CrNbN2 in P-6m2 by MACE-MPA-0 (machine-learned potential) (remark: not the ground state) => shear modulus (Hill average) 98.75 GPa, Young's modulus (Hill average) 259.0 GPa, elastic constant C11 445.1 GPa, elastic constant C12 186.3 GPa, elastic constant C13 135.0 GPa, elastic constant C33 306.2 GPa
CoPtNi2Si4 in Pm by SevenNet-l3i5 (machine-learned potential) => volume 12.8 Å³ per atom
Al2ScInN4 in Cm, no. 8 by vdW-DF2 => mean electron effective mass 0.25 electron masses
ordered AlSb0.2As0.8 in R3m, no. 160 by GFN1-xTB (tight binding) => volume 22.4 Å³ per atom
Sn4S5Se3 in Cm, Cm order with 54% unlike pairs by HSE06@PBE => calculated band gap 1.27 eV [lab value: SnS1.25Se0.75 (alloy, P-3m1): optical gap 1.71 eV (300 K, piezoreflectance)]
HgNa4As2 in R-3m, no. 166 by WC => elastic Debye temperature 189.6 K
Cu4TiS4 in I-42m, -4.5% biaxial strain in the (001) plane by HSE => calculated band gap 2.33 eV
Ni3TeO6 in R3, no. 146, FM spin arrangement by r²SCAN => volume 10.3 Å³ per atom [lab value: Ni3TeO6 (R3): volume 10.37 Å³/atom (292 K, diffraction)]
CoAg2Al3 in P3m1, no spin by WC => density of states within about 0.4 eV of the Fermi level 0.588 states/eV per atom
WHfO5 in Pmn2_1, no. 31, (010) biaxial strain, ε = +1% by GGA-PBE => mean electron effective mass 0.73 electron masses
ordered Cd0.5Zn0.5O in P-4m2, no. 115, (100) biaxial strain, ε = +0.5% by GGA-PBEsol => energy relative to the unstrained cell 0.387 meV/atom, mean in-plane stress, positive in tension 0.862 GPa
WSSe in P-6m2, -2% biaxial strain in the (0001) plane by PBE+D3(BJ) => lowest optical phonon at the zone centre (negative if imaginary) 29.02 cm⁻¹, mean electronic relative permittivity 12.58, long-wavelength refractive index (mean over directions) 3.547